Crystal & Space group & System & Method & Remark & Result & measured \\
\hline
disodium hexafluoroiridate & P-31m, #162 & at 5 gigapascals & SevenNet-0 (machine-learned potential) & - & mean atomic volume 12.6 Å³/atom & - \\
Sn2S & P63/mmc & - & r2SCAN-L & - & mean atomic volume 24.7 Å³/atom & - \\
tricopper phosphide & Pm-3m, #221 & - & HISS & - & mean atomic volume 21.2 Å³/atom & Cu3P (P63cm): volume = 12.48 Å³/atom (diffraction) \\
Ge2SnSSe2 & Imm2, #44 & - & DFT-PBEsol & doubtful: it relaxed to a cell whose proportions differ from the given one's by over 8%; without LO-TO splitting & highest-frequency Γ mode without LO–TO splitting 207 cm-1 & - \\
PtV2S6 & C2/m & - & vdW-DF & - & density of states within about 0.2 eV of the Fermi energy 0.180 states/eV per atom & - \\
Cu4Pt5Rh & P4/mmm, #123 & - & DFT-PBEsol & without LO-TO splitting & highest-frequency Γ mode without LO–TO splitting 238 cm-1 & - \\
HfPtGe & Pnma & +1% biaxial strain in the (010) plane & HSE12s & - & theoretical band gap 0.00 eV & - \\
W2CoIrSi2 & R-3m & on the lattice of W2CoNiSi2 & DFT-PBEsol & - & density of states within about 0.2 eV of the Fermi energy 0.545 states/eV per atom & - \\
Al2Ga2PAs3 & P3m1, #156 & - & DFT-r2SCAN & - & a-axis length 3.965 Å; lattice parameter c 13.05 Å; crystal density 4.198 g/cm^3; average nearest-neighbor distance ⟨dNN⟩ 2.422 Å & - \\
Sc8Te3Se9 & C2, #5 & biaxial ε∥ = +4.5%, (010) plane & DFT-r2SCAN & - & strain energy Es 28.72 meV atom⁻¹; average of the two in-plane principal stresses (tension taken as positive) 3.755 GPa & - \\
CdHg2SeTe2 & P3m1, #156 & - & Stillinger-Weber (force field) & - & bulk elastic modulus 46 GPa & - \\
Sn2Pb3MgS6 & P3m1, #156 & - & DFT-r2SCAN & - & mean atomic volume 24.4 Å³/atom & - \\
Cd4Mn6TeS3Se6 & Pm & spins alternating (010) planes & DFT-PBEsol & - & mean atomic volume 24.6 Å³/atom & - \\
MoV2Ti & Immm, #71 & - & DFT-r2SCAN & - & density of states within about 0.2 eV of the Fermi energy 1.294 states/eV per atom; average band velocity magnitude at EF 3.065 10⁵ m/s; isotropic shear modulus μ (Hill approximation) 58.64 GPa; isotropic Young's modulus in the Voigt–Reuss–Hill (VRH) scheme 158.7 GPa; Poisson's ratio (Hill) 0.353; polycrystalline longitudinal sound velocity 6.104 km s⁻¹ & - \\
BaAs3 & P21/c, #14 & - & DFT-HSE06 & doubtful: it includes the strain energy of another functional's geometry & formation energy -0.73 eV per atom & - \\
cubic perovskite potassium manganese trichloride & - & - & SCAN+rVV10 & - & maximum site-projected spin moment 4.469 μ_B & KMnCl3 (α, Pnma): ordered moment = 4.6 μB (for Mn) \\
Ga5In3As8 & R3m, #160 & R3m ordering, 12% unlike pairs & WC & - & theoretical band gap 0.00 eV & - \\
MnCs2F5 & P4/mmm, #123 & (001)-plane biaxial strain: +1.5%, cell clamped out of plane & PBEsol+DMFT & not the ground state & largest screened d-shell local moment in the paramagnetic phase 3.919 μ_B; largest instantaneous d-shell magnetic moment 3.970 μ_B & - \\
rock-salt CoO & Fm-3m & - & DFT-PBEsol & not the ground state & average band velocity magnitude at EF 1.323 10⁵ m/s; electron spin polarization in an energy window around EF -69.53 %; maximum site-projected spin moment 2.365 μ_B & ordered moment = 3.8 μB (rock salt, for Co) \\
Sn6Ru5Fe & C2/m, #12 & - & DFT-PBEsol & - & bulk elastic modulus 151 GPa & - \\
Al6Cu3Ru & P3m1, #156 & - & DFT-r2SCAN & - & second-order elastic constant C33 298.8 GPa; second-order elastic constant C44 78.27 GPa; Poisson's ratio (Hill) 0.224; polycrystalline longitudinal sound velocity 6.870 km s⁻¹; transverse acoustic velocity vT in polycrystalline form 4.095 km s⁻¹; Debye temperature (elastic) 549.1 K & - \\
HfZr2S2Se4 & P3m1, #156 & biaxial ε∥ = -1.5%, (0001) plane & DFT-HSE06 & - & strong optical absorption onset E_onset at 10 μm⁻¹ 1.974 eV; optical reflectance for 589 nm light 40.31 %; refractive index at a wavelength of 589 nm 4.309; imaginary refractive index (589 nm) 0.829; refractive index at a wavelength of 193 nm 2.500; imaginary refractive index (193 nm) 1.882 & - \\
IrAgNi2Al4 & R-3m & - & rSCAN & doubtful: it includes the strain energy of another functional's geometry & formation energy -0.56 eV per atom & - \\
Cu3Co3C2 & R32, #155 & - & DFT-PBEsol & - & density of states within about 0.2 eV of the Fermi energy 0.753 states/eV per atom; electron spin polarization in an energy window around EF -35.78 %; maximum site-projected spin moment 0.351 μ_B & - \\